Calculated properties

crystal & space group & case & theory & theoretical direct band gap [eV] & measured \\
\hline
pyrite-type zinc disulfide & - & on the r2SCAN structure & CAM-B3LYP & 5.85 & - \\
cadmium iron oxide spinel ferrite & - & - & vdW-DF3-opt2 & 0.45 & CdFe2O4 (alloy, Fd-3m): smallest direct gap 2.1 eV (film, 130 nm, optical absorption) \\
Ba2BiInS5 & Cmc2_1, No. 36 & - & HSE06 & 2.80 & - \\
rhombohedral Sb2Te3 & R-3m & - & HSEsol & 0.34 & - \\